Computed values

PbTiO<sub>3</sub> in No. 38, -2% biaxial strain in the (001) plane by PBE0 → theoretical smallest direct gap 4.518 eV
Ge2Sb2SeTe4 in Cm by DFT-PBEsol → volume 29.2 Å³/atom
YScSb<sub>4</sub> in No. 38, -1.2% biaxial strain in the (100) plane by DFT-PBE → volume 25.9 Å³/atom
InGaNAs in No. 6 by MACE-MPA-0 (machine-learned potential) → bulk modulus 75 GPa
MgCd3Zn4O8 in P3m1, +1% biaxial strain in the (0001) plane by DFT-PBEsol → volume 13.5 Å³/atom
CdS in No. 194 by DFT (LDA) → energy relative to the zinc blende structure 84.01 meV/atom
rutile IrO<sub>2</sub> by r2SCAN+D3(BJ)-ATM → volume 10.6 Å³/atom; vs measured: volume = 10.68 Å³/atom (diffraction)
TiSnS4 in Cm, -3% biaxial strain in the (100) plane by PBE+D3(BJ) → volume 20.0 Å³/atom
Mg<sub>3</sub>Zn<sub>5</sub>S<sub>8</sub> in No. 6, +2% biaxial strain in the (100) plane, other dimensions held by revTPSS → theoretical band gap 2.37 eV
ZrTaN<sub>2</sub> in No. 187 by DFT-PBE → lowest optical phonon at the zone centre (negative if imaginary) 135.4 cm⁻¹
PtSeTe in P3m1 by vdW-DF-cx → density of states within about 0.2 eV of the Fermi level 0.335 states/eV per atom, mean Fermi velocity 5.438 10⁵ m/s
MoC2 in P6222 by DFT-PBE → density of states within about 0.2 eV of the Fermi level 0.352 states/eV per atom
Ti3Mo3C4Si2 in P-3m1 by DFT-PBE → volume 11.9 Å³/atom
α-quartz SiO<sub>2</sub> in No. 154, +1.2% biaxial strain in the (0001) plane by DFT-PBEsol (remark: without LO-TO splitting) → top optical phonon 1144 cm-1; vs measured: unstrained SiO2 (P3221): highest zone-centre phonon = 1157 cm⁻¹ (1.5 K, infrared reflectivity fit)
LaY4N5 in R-3m, +1% biaxial strain in the (0001) plane by DFT-PBE → theoretical band gap 0.20 eV
TiSi<sub>3</sub>O<sub>8</sub> in No. 12, on the lattice of TiGe3O8 by PBE0 → theoretical smallest direct gap 4.051 eV
InScN<sub>2</sub> in No. 156, P3m1 order with 38% unlike pairs by DFT-r2SCAN → energy of formation -1.00 eV/atom
Ti6C5N in P-3m1 by SevenNet-0 (machine-learned potential) → lowest optical phonon at the zone centre (negative if imaginary) 100.2 cm⁻¹
Cd<sub>5</sub>HgS<sub>6</sub> in No. 156, +2.25% shear strain between [0001] and [11-20] by DFT-r2SCAN → hole mass (harmonic mean over directions) 0.372 m_e, energy relative to the unstrained cell 0.584 meV/atom, shear stress 0.319 GPa
In6Se5S, sheet, +2% uniaxial strain along a shortest lattice vector by DFT-PBEsol (remark: doubtful) → electron affinity 4.50 eV
B<sub>2</sub>NAs in No. 115 by DFT-r2SCAN → volume 9.6 Å³/atom
Y<sub>2</sub>InN<sub>3</sub> in No. 164, +1% uniaxial strain along [0001] by DFT-PBE → volume 14.2 Å³/atom
ScRh<sub>5</sub> in No. 191 by DFT-PBE → density 9.431 g/cm³, mean distance to the nearest neighbour 2.648 Å, lattice constant a 5.123 Å, lattice constant c 4.334 Å, mean distance from the Rh site to its first shell of neighbours 2.603 Å
Nb2AsP in Imm2 by WC (remark: doubtful) → density of states within about 0.2 eV of the Fermi level 0.172 states/eV per atom, mean Fermi velocity 3.123 10⁵ m/s
4H-SiC in No. 186, started as P63mc (form 1) by DFT-PBEsol → density 3.223 g/cm³, mean distance to the nearest neighbour 1.884 Å, lattice constant a 3.078 Å, lattice constant c 10.07 Å, shortest distance from Si to another atom 1.883 Å; vs measured: density = 3.211 g/cm³ (4H), a = 3.073, c = 10.115 Å (4H)
Hf4C3N in Pm-3m by DFT-PBE (remark: doubtful: it includes the strain energy of another functional's geometry) → energy of formation -1.20 eV/atom
AgCd<sub>3</sub>VO<sub>6</sub> in No. 167 by PBE+U → lattice constant a 9.324 Å, lattice constant c 11.80 Å
delafossite CuAlO<sub>2</sub> in No. 166 by AM05 → theoretical band gap 1.97 eV
Au<sub>8</sub>O<sub>3</sub>S in No. 111, +1.6% biaxial strain in the (001) plane, other dimensions held by PW91 → theoretical band gap 0.38 eV
WSeTe in No. 36 by DFT-PBE → theoretical band gap 0.80 eV
K<sub>10</sub>N<sub>3</sub>I in No. 187, +1.2% uniaxial strain along [0001] by CHGNet 0.3.0+D3(BJ) (machine-learned potential) → volume 35.3 Å³/atom
Ge<sub>3</sub>TiO<sub>8</sub> in No. 65 by DFT-PBE → density 5.235 g/cm³, mean distance to the nearest neighbour 1.898 Å, lattice constant c 2.883 Å